Within HISS, ZnO (11-20) [R3m] (4.8 Å slab) is found to have a theoretical E_g^dir of 3.937 eV. Experimentally, bulk ZnO (adamantine, P63mc) has a band gap of 3.3 eV (300 K).

Within MS1, Sn2SrSe3 (110) [Pmc21] (11.3 Å slab) is found to have a theoretical E_g^dir of 0.909 eV.

AlZnAsSe (11-20) [R3m] (4.0 Å slab) was studied in HSE06, where its theoretical E_g^dir equals 3.357 eV.

Within HSE12s, HgCd2Te3 (110) [Cmc21] (13.8 Å slab) is found to have a theoretical E_g^dir of 1.789 eV.

Within PBEsol+D3, AlInSb2 (11-20) [R3m] (4.5 Å slab) is found to have a theoretical E_g^dir of 1.471 eV.

AgH3NBr (010) [P21/m] (14.8 Å slab) was studied in r2SCAN, where its theoretical E_g^dir equals 2.772 eV.

La2LiO3H (010) [Immm] (7.5 Å slab) was studied in PBEsol, where its theoretical E_g^dir equals 2.735 eV.

Within HSE06, Ba4SiCl4 [C2/m] is found to have a theoretical E_g^dir of 0.932 eV.

Within GW (G₀W₀@r2SCAN), the (001) surface of Rb2Te5 [C2/m] (5.1 Å film) is found to have a theoretical E_g^dir of 2.138 eV.

Within HISS, Zn2Mg2Se3Te (010) [Cm] (4.2 Å slab) is found to have a theoretical E_g^dir of 3.982 eV.

Within HSE06, AgScTe2O8 (010) [Cmmm] (7.1 Å slab) is found to have a theoretical E_g^dir of 1.103 eV.

RbBeI3 [C2/m] was studied in HISS, where its theoretical E_g^dir equals 5.372 eV.

SnSr2O4 (110) [Cmce] (5.2 Å slab) was studied in r2SCAN+D3(BJ), where its theoretical E_g^dir equals 2.726 eV. In experiments on bulk SnSr2O4 (Cmce), the optical gap is 4.6 eV (roughly, at an unstated temperature, by optical absorption).

wolframite-type VInO4 (001) (7.4 Å slab) was studied in r2SCAN, where its theoretical E_g^dir equals 2.065 eV.

PdNa2H6 (111) [Fm-3m] (16.7 Å slab) was studied in HSE12s, where its theoretical E_g^dir equals 4.172 eV.

Within r2SCAN, Sn2Pb3S4Se (100) [I4mm] (4.2 Å slab) is found to have a theoretical E_g^dir of 1.886 eV.